Calculated properties

| Crystal | Symmetry | Case | measured | Theory | Remark | Result |
|---|---|---|---|---|---|---|
| trigonal ordered Cd0.5Zn0.5O | P3m1 | -1% (0001) biaxial strain | - | PBE | doubtful: the gap is so narrow that the bands may be crossed or inverted | computed smallest direct gap 0.021 eV |
| cubic perovskite PbCsCl3 | - | - | - | PBE | without LO-TO splitting | maximum zone-center phonon frequency (no LO-TO splitting) 120 cm^-1 |
| Cu3Sn | P63/mmc | at 3 GPa | - | PET-OMat-S (machine-learned potential) | - | H − H(Pmmn) -1.210 meV/atom |
| monoclinic SbAl5PAs5 | Cm | - | - | r²SCAN | - | volumetric mass density 3.884 g/cm3; mean distance to the closest neighbouring atom 2.452 Å; unit cell dimension a 18.40 Å; unit-cell parameter b 4.026 Å; c-axis lattice parameter 8.025 Å; β angle of the conventional unit cell 107.7 degrees |
| AgZn3SbO6 | R-3c | - | - | PBEsol | - | volume per atom 12 Å3/atom |
| hexagonal RuAs | P6_3/mmc | - | - | AM05 | doubtful: it includes the strain energy of another functional's geometry | ΔE (vs. Pnma phase) 159.5 meV/atom |
| hexagonal SiC | P6_3/mmc | - | SiC (phase not stated, 6-layer polytype): density = 3.22 g/cm³ (ceramic, hot-pressed armor grade SiC-N, mixed 6H, 15R, 3C polytypes) | PBEsol | - | volumetric mass density 3.993 g/cm3; mean distance to the closest neighbouring atom 2.028 Å; unit cell dimension a 2.852 Å; c-axis lattice parameter 4.735 Å; minimum pair distance r_min around Si sites 2.028 Å |
| trigonal GaIn3Se3S | P3m1 | (0001) biaxial strain, ε∥ = -2.4%, ε⊥ = 0 | - | PBE+D3(BJ) | - | electron effective mass m* 0.11 m₀ |
| rhombohedral Cd4S2SeTe | R3m | (0001) biaxial strain, ε∥ = +2%, ε⊥ = 0 | - | PET-OMat-S (machine-learned potential) | - | strain-induced change in total energy 7.168 meV/atom; mean in-plane stress (negative in compression) 1.861 GPa |
| monoclinic GaIn2Sc2N5 | Cm | shear strain of +4.5% between the [100] and [010] directions | - | PBEsol | - | strain-induced change in total energy 4.633 meV/atom; shear stress σs 2.557 GPa |
| zinc-blende HgSe | F-43m | +0.75% (001) biaxial strain | unstrained HgSe (F-43m): volume = 28.07 Å³/atom (diffraction) | PBEsol | - | volume per atom 29 Å3/atom |
| Ga2PAs | P3m1 | +3% biaxial strain in the (0001) plane | - | PET-MAD-S 1.6 (machine-learned potential) | - | strain-induced change in total energy 18.62 meV/atom; mean in-plane stress (negative in compression) 4.426 GPa |